{"formula": "AuNiO2", "sg": "No. 15", "case": "fixed AgNiO2 cell", "xc": "DFT (PBEsol)", "density of states within about 0.2 eV of the Fermi level [states/eV per atom]": 0.434, "spin polarisation near the Fermi level [%]": 0.87, "largest spin moment on one atom [μB]": 0.574}
{"formula": "CClN", "sg": "No. 44", "xc": "rev-vdW-DF2", "remark": "doubtful", "mean electron effective mass [m_e]": 1.12}
{"formula": "ScB4As5", "sg": "No. 82", "xc": "PET-MAD-S 1.6+D3(BJ) (machine-learned potential)", "lowest optical phonon at the zone centre (negative if imaginary) [cm⁻¹]": 74.91}
{"formula": "MnFeCoNi", "sg": "No. 160", "expt.": "MnFeCoNi (fcc, Fm-3m): saturation moment per atom = 0.19 μB (as-cast, not at 0 K)", "xc": "optPBE-vdW", "net magnetic moment [μB/atom]": 0.82}
{"formula": "Ti4PdCu", "sg": "No. 65", "xc": "revTPSS", "remark": "doubtful: it includes the strain energy of another functional's geometry", "formation energy [eV/atom]": -0.26}
{"formula": "Ti5C2N3", "sg": "No. 71", "xc": "hybrid DFT (HSE06)", "volume [Å³/atom]": 9.6}
{"formula": "Nb2Cr4Mo3", "sg": "No. 164", "xc": "RPA@r2SCAN", "formation energy [eV/atom]": 0.02}
{"formula": "TaNbB3", "sg": "Amm2", "case": "+1% uniaxial strain along [010]", "xc": "DFT (r2SCAN)", "density of states within about 0.2 eV of the Fermi level [states/eV per atom]": 0.254, "energy relative to the unstrained cell [meV/atom]": 1.218, "uniaxial stress, positive in tension [GPa]": 3.973}
{"formula": "TiMo2S8", "sg": "No. 12", "case": "fixed ZrMo2S8 cell", "xc": "r2SCAN+rVV10", "mean distance to the nearest neighbour [Å]": 2.242, "mean distance from the Ti site to its 6 nearest neighbours [Å]": 2.435}
{"formula": "CaAgAsS4", "sg": "No. 82", "xc": "r2SCANh", "computed smallest direct gap [eV]": 2.845}
{"formula": "Ir2Co8CuNi", "sg": "No. 5", "xc": "PET-OMat-S (machine-learned potential)", "formation energy [eV/atom]": 0.05}
{"formula": "NaBe4As3", "sg": "R-3m", "xc": "hybrid DFT (HSE06)", "computed band gap [eV]": 1.20}
{"formula": "antiperovskite Cr3SnN", "xc": "r2SCAN+SOC", "density of states within about 0.4 eV of the Fermi level [states/eV per atom]": 0.706, "largest spin moment on one atom [μB]": 2.548, "largest orbital moment on one atom, in size [μB]": 0.012}
{"formula": "carbon diselenide (CSe2)", "sg": "No. 64", "xc": "MS0", "remark": "doubtful: it includes the strain energy of another functional's geometry", "formation energy [eV/atom]": 0.77}
{"formula": "GeSi6C", "sg": "Amm2", "case": "-1.5% uniaxial strain along [001]", "xc": "PET-MAD-S 1.6 (machine-learned potential)", "volume [Å³/atom]": 17.5}
{"formula": "C4H5BrN2O", "sg": "No. 2", "xc": "PET-MAD-S 1.6+D3(BJ) (machine-learned potential)", "lowest optical phonon at the zone centre (negative if imaginary) [cm⁻¹]": 40.63}
{"formula": "Be2Sn2P3Sb", "sg": "No. 5", "case": "fixed Be2Sn2P3As cell", "xc": "DFT (r2SCAN)", "mean distance to the nearest neighbour [Å]": 2.262, "mean distance from the Sb site to its 2 nearest neighbours [Å]": 2.382}
{"formula": "Zr4N2O5", "sg": "No. 108", "case": "(110) plane strained biaxially by +2%, remaining dimensions unchanged", "xc": "DFT (PBEsol)", "lowest optical phonon at the zone centre (negative if imaginary) [cm⁻¹]": 94.35, "mean electronic relative permittivity": 6.593, "long-wavelength refractive index (mean over directions)": 2.568}
{"formula": "MgCd3S2Se2", "sg": "No. 166", "xc": "DFT (r2SCAN)", "formation energy [eV/atom]": -0.91}
{"formula": "LaCoZn3", "sg": "No. 221", "case": "under 15 GPa", "xc": "DFT (PBEsol)", "remark": "doubtful", "net magnetic moment [μB/atom]": 0.00}
{"formula": "CoZn6Pd", "sg": "No. 123", "xc": "PBEsol+DMFT", "largest lasting moment of a d shell in the paramagnet [μB]": 0.305, "largest instantaneous moment of a d shell [μB]": 1.311, "mass enhancement of the quasiparticles": 1.315}
{"formula": "K2AgAuTe2", "sg": "No. 12", "xc": "DFT (PBEsol)", "remark": "without LO-TO splitting", "highest zone-center phonon frequency [cm-1]": 209}
{"formula": "Mn3Fe2Co", "sg": "No. 6", "xc": "DFT (PBEsol)", "net magnetic moment [μB/atom]": 1.45}
{"formula": "RhPdIn2", "sg": "Pm-3m", "xc": "vdW-DF-C09", "computed band gap [eV]": 0.00}
{"formula": "V4SiSe8", "sg": "No. 216", "xc": "DFT (PBEsol)", "density of states within about 0.4 eV of the Fermi level [states/eV per atom]": 0.494, "spin polarisation near the Fermi level [%]": -9.44, "largest spin moment on one atom [μB]": 0.937}
{"formula": "W4CuAgGa2", "sg": "No. 6", "xc": "hybrid DFT (HSE06)", "formation energy [eV/atom]": 0.20}
{"formula": "CoAu2Sn2", "sg": "No. 156", "xc": "HSEsol", "computed band gap [eV]": 0.00}
{"formula": "Cu3N", "sg": "Pm-3m", "expt.": "band gap = 1.75 eV", "xc": "hybrid DFT (HSE06)", "computed band gap [eV]": 0.91}
{"formula": "C5H9NO6S", "sg": "P-1", "case": "-1.5% uniaxial strain along [001]", "expt.": "unstrained C5H9NO6S (P-1): volume = 10.08 Å³/atom (295 K, diffraction)", "xc": "rVV10", "volume [Å³/atom]": 9.5}
{"formula": "Bi2SbTe3", "sg": "No. 164", "case": "-3% uniaxial strain parallel to [0001]", "xc": "r2SCAN+D3(BJ)", "volume [Å³/atom]": 33.5}
{"formula": "W2Ru2Cu3Ni", "sg": "No. 65", "xc": "hybrid DFT (HSE06)", "density of states within about 0.4 eV of the Fermi level [states/eV per atom]": 0.505}
{"formula": "In4PAsSb2", "sg": "Aem2", "xc": "GAM", "volume [Å³/atom]": 33.2}